compound; symmetry; functional; remark; formation energy [eV/atom]; expt.
BaAuF5; No. 2; DFT (PBEsol); -; -2.3; -
NiCu2; No. 139; hybrid DFT (HSE06); -; 0.1; -
AuCuZnAl; No. 99; MS-PBEl; -; -0.3; -
TiRu; No. 123; PET-OMat-S (machine-learned potential); -; -0.7; TiRu (Pm-3m): formation enthalpy = -154 kJ/mol (calorimetry)
Ag4C2S3O3; No. 6; r²SCAN+D4; -; -0.4; -
potassium germyl; No. 11; r²SCAN+D3(BJ)-ATM; -; -0.2; -
Sc3PdGa2; No. 123; PET-OMat-S (machine-learned potential); -; -0.7; -
YZrIn4; F-43m; hybrid DFT (HSE06); -; -0.3; -
ordered Mg0.4Zn0.6S0.2Se0.8; No. 160; DFT (r2SCAN); -; -1.1; -
BaLaAg2Zn2; No. 164; DFT (PBEsol); -; -0.3; -
TaGaSCl4; No. 5; r²SCAN+rVV10; -; -1.3; -
GaGe2SbSe5; No. 156; hybrid DFT (HSE06); doubtful: it includes the strain energy of another functional's geometry; -0.3; -
LaScGe2O7; No. 5; SevenNet-0+D3(BJ) (machine-learned potential); -; -2.7; -
MgMn6Se5Te2; No. 160; DFT (r2SCAN); not the ground state; -0.8; -
KTlPb2Br6; No. 146; MACE-MPA-0 (machine-learned potential); -; -1.2; -
In4BP5; I-4m2; DFT (r2SCAN); -; -0.1; -